Computed values

With BEEF-vdW, we obtain for RhNa₂SbSe₄ (P2₁/m) (SL with (m, n) = (2, 2)) a formation energy of -0.63 eV/atom.

With r²SCAN-L, we obtain for PdPtZr₆ (Pm3̄) (remark: doubtful: it includes the strain energy of another functional's geometry) a formation energy of -0.40 eV/atom.

With GGA-PBEsol, we obtain for Ta5Ru (C2/m) a formation energy of -0.19 eV/atom.

Calculations on HgMgCd₄Se₄Te₂ (Pmm2) (SL with (m, n) = (1, 1)) with PET-MAD-S 1.6 (machine-learned potential) yield a formation energy of -0.72 eV/atom.

Calculations on HfZrTi2Te8 (P2/m) (1 + 1 superlattice) with rev-vdW-DF2 yield a formation energy of -0.78 eV/atom.

Calculations on InNb₂TiMg₂ (Amm2) (SL with (m, n) = (1, 1)) with r²SCAN (remark: doubtful: it includes the strain energy of another functional's geometry) yield a formation energy of 0.16 eV/atom.

Calculations on NiGe2 (Pnnm) with RPA@r²SCAN yield a formation energy of -0.05 eV/atom.

With r²SCAN, we obtain for Zr₄CN₂ (I4̄m2) (remark: doubtful) a formation energy of -1.46 eV/atom.

Calculations on AlPd₂ (I4/mcm) with GGA-PBEsol yield a formation energy of -0.67 eV/atom.

Calculations on Sn₂Ag₃Cu₃ (Pmm2) (SL with (m, n) = (1, 1)) with GGA-PBEsol yield a formation energy of 0.04 eV/atom.

With BLYP, we obtain for Zr₂Si (I4/mcm) (remark: doubtful: it includes the strain energy of another functional's geometry) a formation energy of -0.61 eV/atom. Measurements on Zr2Si (I4/mcm) find a formation enthalpy of -50 kcal/mol, or -0.723 eV/atom (CuAl2 type, 298 K).

With GGA-PBEsol, we obtain for full-Heusler AlFeCo₂ a formation energy of -0.35 eV/atom. Experimentally, AlFeCo2 (alloy, Pm-3m) has a formation enthalpy of -90 kJ/mol (298 K, high-temperature direct synthesis calorimetry).

With OFR2, we obtain for GaAu₃Ca (I4mm) (remark: doubtful: it includes the strain energy of another functional's geometry) a formation energy of -0.51 eV/atom.

With r²SCAN, we obtain for Hf2NiCu3AlGa (P3m1) (1 + 1 superlattice) a formation energy of -0.41 eV/atom.

Calculations on ordered Mo₃Mg₀.₅Cd₀.₅ (Pm3̄) (SL with (m, n) = (1, 1)) with OFR2 (remark: doubtful: it includes the strain energy of another functional's geometry) yield a formation energy of 0.29 eV/atom.

With SevenNet-0 (machine-learned potential), we obtain for ordered In₀.₅Ga₀.₅P₀.₅As₀.₂₅Sb₀.₂₅ (C2) (SL with (m, n) = (3, 3)) a formation energy of -0.23 eV/atom.